crystal & symmetry & case & functional & remark & result & expt. \\
\hline
Na2MnF6 & Fm-3m & - & DFT-PBEsol & doubtful & hole mass (harmonic mean over directions) 4.476 m_e & - \\
ordered Ge2.5Sn0.5N4 & Pm & +1% biaxial strain in the (100) plane & hybrid DFT (HSE06) & - & computed band gap 2.62 eV & - \\
TiSn2Se6 & - & sheet, +3% uniaxial strain along a shortest lattice vector & DFT-PBE & - & transverse strain in the plane -1.357 % & - \\
CSi5N8 & I-4 & -1.5% uniaxial strain along [001], other dimensions held & GFN1-xTB (tight binding) & - & electron effective mass 0.93 m_e & - \\
ordered TiSi0.5Ge0.5 & Pmmm & +0.8% uniaxial strain along [100] & DFT (r2SCAN) & - & density of states within about 0.2 eV of the Fermi level 0.517 states/eV per atom & - \\
Li2PbSnTe4 & I-4 & - & DFT-PBEsol & - & volume 35.5 Å³/atom & - \\
NbW2ReS8 & Pmm2 & +1.6% uniaxial strain along [001], other dimensions held & rev-vdW-DF2 & doubtful & electron effective mass 0.71 m_e & - \\
CaLaAl8 & Cmmm & - & PET-OMat-S (machine-learned potential) & without LO-TO splitting & highest zone-center phonon 380 cm-1 & - \\
Tl2RbBiI6 & Fm-3m & on the lattice of Cs2RbBiI6 & DFT-PBEsol & - & mean distance to the nearest neighbour 3.373 Å; mean distance from the Tl site to its 12 nearest neighbours 4.544 Å & - \\
Ga4PN3 & P-43m & - & DFT-PBEsol & - & volume 13.3 Å³/atom & - \\
Mg2Ge2N3Cl3 & R3 & +3.6% biaxial strain in the (10-10) plane, other dimensions held & DFT-PBEsol & doubtful & hole mass (harmonic mean over directions) 0.948 m_e; energy relative to the unstrained cell 19.86 meV/atom & - \\
Sr2PtO2S2 & Imm2 & -1% uniaxial strain along [001] & DFT-PBEsol & doubtful & density of states within about 0.2 eV of the Fermi level 0.179 states/eV per atom & - \\
zinc rhodium oxide & Fd-3m & - & DFT (r2SCAN) & - & mean electronic relative permittivity 7.313; long-wavelength refractive index (mean over directions) 2.704; birefringence (extraordinary less ordinary index) 0.000 & - \\
ordered Si0.5Ge2.5Sb4 & Pm & - & DFT (r2SCAN) & - & formation energy 0.28 eV/atom & - \\
Na2TaNbO6 & P4/mmm & - & DFT-PBE & - & mean electronic relative permittivity 5.691; long-wavelength refractive index (mean over directions) 2.386 & - \\
SnVS4 & - & freestanding sheet & hybrid DFT (HSE06) & - & largest spin moment on one atom 1.225 μB & - \\
L12 Ni3Fe & Pm-3m & - & DFT-PBEsol & - & density of states within about 0.2 eV of the Fermi level 0.757 states/eV per atom; spin polarisation near the Fermi level -58.88 %; shear modulus (Hill average) 107.2 GPa; Young's modulus (Hill average) 277.2 GPa; elastic constant C11 314.0 GPa; elastic constant C12 178.0 GPa & C11 = 246 GPa (298 K), C12 = 148 GPa (298 K) \\
WSSe & P-6m2 & +2% biaxial strain in the (0001) plane, other dimensions held & PBE+D3(BJ) & - & hole mass (harmonic mean over directions) 0.654 m_e; energy relative to the unstrained cell 11.64 meV/atom; mean in-plane stress, positive in tension 5.031 GPa & - \\
lutetium niobate & P2_1 & - & HSE03 & - & computed band gap 3.95 eV & - \\
CsRbMnHgF6 & P4_2/mmc & - & DFT-PBEsol & doubtful & magnetic moment 0.49 μB/atom & - \\
goethite (HFeO2) & - & +1.5% uniaxial strain along [100] & DFT-PBE & - & magnetic moment 0.00 μB/atom & - \\
AsTaCl8 & P2 & on the lattice of SbTaCl8 & HSE06@PBE & - & computed band gap 3.55 eV & - \\
cadmium silicon phosphide & P3m1 & - & DFT (LDA) & - & computed band gap 0.00 eV & CdSiP2 (I-42d): band gap = 2.2 eV \\
In8TeSSe6 & R3m & - & PBE+D3(BJ) & - & volume 29.7 Å³/atom & - \\
BiSbSe3 & - & freestanding sheet & DFT (r2SCAN) & - & ionization potential 5.77 eV & - \\
HfNbO4 & C2/m & - & DFT-PBE & - & computed band gap 0.00 eV & - \\
In2AlN3 & Imm2 & -2.4% uniaxial strain along [001] & DFT-PBEsol & - & longest distance from Al to its first shell of neighbours 1.946 Å; mean transverse strain 0.940 % & - \\
zinc-blende BP & F-43m & - & DFT-PBE & - & lattice constant a 4.549 Å; density 2.948 g/cm³; mean distance to the nearest neighbour 1.970 Å; shortest distance from B to another atom 1.970 Å & a = 4.538 Å (zinc blende, single crystal, 100 K, single-crystal XRD), density = 2.97 g/cm³ (sphalerite, theoretical (X-ray) density) \\
Ge5C7 & P3m1 & -3% biaxial strain in the (0001) plane & GFN1-xTB (tight binding) & - & volume 11.1 Å³/atom & - \\
ZrMoCN & R3m & - & DFT-PBE & - & volume 11.3 Å³/atom & - \\
Ruddlesden-Popper Ba3Zr2S7 & I4/mmm & -1.6% biaxial strain in the (001) plane & DFT-PBE & - & lattice constant a 4.944 Å; lattice constant c 25.97 Å; density 4.284 g/cm³; mean distance to the nearest neighbour 2.688 Å; shortest distance from Zr to its first shell of neighbours 2.474 Å; longest distance from Zr to its first shell of neighbours 2.608 Å & unstrained Ba3Zr2S7 (I4/mmm): a = 4.998, c = 25.502 Å (295 K) \\
GeSi2 & C2/m & -1.5% uniaxial strain along [100] & DFT-PBE & - & hole mass (harmonic mean over directions) 0.188 m_e; energy relative to the unstrained cell 2.116 meV/atom; uniaxial stress, positive in tension -2.112 GPa & - \\